Calculated properties

According to DFT-LDA, La2Si3O9 in P63/m, No. 176 has a calculated bandgap energy of 4.41 eV. When AgAlS2 (I-42d) is measured, the band gap is 3.19 eV (the energy of the direct band-edge exciton, at 300 K, by thermoreflectance spectroscopy, on a single crystal). At the revPBE+D3(BJ) level, silver aluminum sulfide (AgAlS2) in I-42d, No. 122 (in the AgAlSe2 lattice) shows a calculated bandgap energy of 1.48 eV. When AlAs (F-43m) is measured, the band gap is 2.16 eV. At the DFT (PBE) level, zinc-blende aluminum arsenide in F-43m, No. 216 shows a calculated bandgap energy of 1.59 eV. At the HSE06@PBE level, magnesium sulfide (MgS) in P63mc, No. 186 ((0001) in-plane biaxial strain of +3%, no out-of-plane cell relaxation) shows a calculated bandgap energy of 4.07 eV. Measurements on SnPSe3 (P21/c) find a band gap of 1.73 eV (single crystal). According to mBJ, SnPSe3 in P21/c, No. 14 has a calculated bandgap energy of 1.66 eV. According to DFT (PBEsol), Nb2AsP in Cc has a calculated bandgap energy of 0.00 eV. Experiment gives unstrained Al2O3 (θ, C2/m) a band gap of 7.4 eV. According to PBE0, θ-alumina in C2/m, No. 12 (+1% [010] uniaxial strain, lateral dimensions fixed) has a calculated bandgap energy of 6.93 eV. According to DFT (PBE), Hf2SC in P63/mmc, No. 194 (in the Nb2SC lattice) has a calculated bandgap energy of 0.00 eV. At the BLYP+D3(BJ) level, KLaAu4O8 in I-4 (-1% biaxial strain in the (001) plane) shows a calculated bandgap energy of 1.52 eV. According to DFT (PBEsol), FeTaS4 in Cmmm has a calculated bandgap energy of 0.00 eV. According to PBE+D3, La5N4P in C2/m, No. 12 has a calculated bandgap energy of 0.00 eV. At the DFT (PBEsol) level, YC6 in Pm-3m (on the lattice of YB6) shows a calculated bandgap energy of 0.00 eV. As measured, Mg0.5Zn0.5O (alloy) has a band gap of 4.5 eV (film). According to HSE06@PBE, ordered Mg0.5Zn0.5O in P3m1, No. 156 (uniaxially strained by +3.6% along [0001]) has a calculated bandgap energy of 3.34 eV. At the HSE06@PBE level, ordered Ga0.5Al0.5Sb in R3m, No. 160 shows a calculated bandgap energy of 0.62 eV. Experimentally, W0.75Mo0.25S2 (alloy, P63/mmc) has a band gap of 2.27 eV (1 layer, 300 K, scanning tunnelling spectroscopy). At the MS2 level, ordered W0.75Mo0.25S2 in P-6m2, No. 187 (biaxially strained by -2.25% in the (0001) plane) shows a calculated bandgap energy of 0.97 eV. According to HSE06 hybrid DFT, TaNb2VO8 in Cmmm, No. 65 has a calculated bandgap energy of 0.00 eV.